First-principles data

Task: estimate the GGA-PBE result for LaCaNaI6 [P312].
Answer: compression modulus 16 GPa

Task: estimate the r²SCAN result for a neutral vacant Ru site (Va_Ru) in Ru2B3 [P6_3/mmc] (40-atom supercell, B-rich conditions).
Answer: defect formation energy 3.1 eV

Q: What does GGA-PBEsol give for a Zn2SSe(0 1 0) slab [Pmc2_1] (20.2 Å thick film)?
A: The average nearest-neighbour interatomic distance is 2.343 angstrom, the extent of the slab's atomic coordinates along the surface normal is 18.32 angstrom and the shortest interatomic distance is 2.303 angstrom.

Task: estimate the GGA-PBE result for a wurtzite mercuric selenide(11-20) slab [P6_3mc] (8.9 Å thick film).
Answer: surface formation energy 0.1 J/m²

Task: estimate the GGA-PBEsol result for neutral antisite Se on the Te sublattice (Se_Te) (6-fold site) in Sb4Se3Te3 [P-1] (30-atom host supercell).
Answer: average outward movement of the atoms coordinating the defect site -0.091 angstrom and maximum host-atom displacement 0.143 angstrom

Q: What does rev-vdW-DF2 give for Hf2ZrTaSe8 [P2/m]?
A: The DOS near EF (about ±0.4 eV) is 0.267 states/eV per atom.

Q: What does GGA-PBEsol give for substitutional Cl on the Se site (Cl_Se) (site 2 of 2) in MnMg2Se3 [C2/m] (1 out of 18)?
A: The lattice constant a is 6.622 angstrom, the b lattice parameter is 11.44 angstrom, the lattice constant c is 3.828 angstrom, the mean distance between the dopant and its 6 nearest neighbours is 2.810 angstrom and the change in average atomic volume is 0.096 %.

Task: estimate the GGA-PBEsol result for YInSi2O7 [C2].
Answer: polycrystalline longitudinal sound velocity 7.072 km/s, vt (polycrystal) 3.615 km/s and Debye temperature derived from elastic moduli 520.0 K

When BP (F-43m) is measured, the smallest direct gap is 4.25 eV (film, photo- and electroreflectance).
Q: What does r2SCAN+D3(BJ) give for the (110) surface of zinc-blende BP [F-43m] (6.4 Å film)?
A: The computed direct band gap is 1.822 eV.

Q: What does GGA-PBE give for the (1 1 0) surface plane of niobium phosphide (NbP) [I4_1md] (10.6 Å thick film) (remark: doubtful: it includes the strain energy of another functional's geometry)?
A: The surface formation energy is 2.2 J/m².

Task: estimate the GGA-PBEsol result for an AlGa2As2Sb(1 0 0) slab [I-4m2] (8.4 Å thick film).
Answer: computed bandgap energy 0.8 eV

Task: estimate the HSE06@PBE result for Ca2SeTe [R3m].
Answer: computed direct band gap 3.235 eV

Task: estimate the GGA-PBE result for a Ga2La(10-11) slab [P6/mmm] (5.7 Å thick film).
Answer: surface formation energy 0.8 J/m²

Q: What does GGA-PBE give for a slab model of the (110) surface of zirconium monosulfide (ZrS) (t ≈ 8 Å, outermost S atoms replaced with P)?
A: The WF is 3.7 eV.

Q: What does GGA-PBE give for the (11-20) surface of ZrMoP2 [P-6m2] (9.9 Å film)?
A: The DOS near EF (about ±0.2 eV) is 0.623 states/eV per atom.

Q: What does GGA-PBE give for an AgYTe2(1 0 0) slab [P-42_1m] (6.9 Å thick film)?
A: The ionisation energy is 5.3 eV.